Mn₂CoB₂O₆ (space group No. 58) | PBE+U | net magnetic moment 0.00 μB/atom
Mn3Pt3SbP2 (space group P-6) | PBE | net magnetic moment 1.23 μB/atom
Fe₃PdNi₂ (space group No. 12), (001)-plane biaxial strain: -2% | PBEsol | net magnetic moment 1.56 μB/atom
La₂Mn₂O₃Se₂ (space group No. 139), -3% uniaxial strain parallel to [100] | r²SCAN | net magnetic moment 0.00 μB/atom
FeCo2Pt (space group P2/m), +1.12% shear strain between [010] and [100] | revTPSS | net magnetic moment 1.64 μB/atom
Ti₈V₂CuSn₆ (space group No. 162) | PBE | net magnetic moment 0.15 μB/atom
Mn2Fe2CoNi3 (space group P4mm), at 5 GPa | PBEsol (remark: doubtful) | net magnetic moment 0.97 μB/atom
VWO5 (space group I4mm), on the lattice of HfWO5 | PBEsol | net magnetic moment 0.14 μB/atom
Pt₁₁Ni₂In₉ (space group No. 12) | PBE | net magnetic moment 0.00 μB/atom
hexagonal iron germanide (space group No. 191), +3.6% shear deformation between [0001] and [11̄00] | PBEsol | net magnetic moment 0.64 μB/atom; vs measured: unstrained FeGe (cubic B20, P213): saturation moment per atom = 0.5 μB
MnFe₄ (space group No. 139), (001)-plane biaxial strain: -2% | PBE (remark: doubtful) | net magnetic moment 0.68 μB/atom
FeTaO₄ (iron(III) tantalate) (space group No. 13) | LAK | net magnetic moment 0.83 μB/atom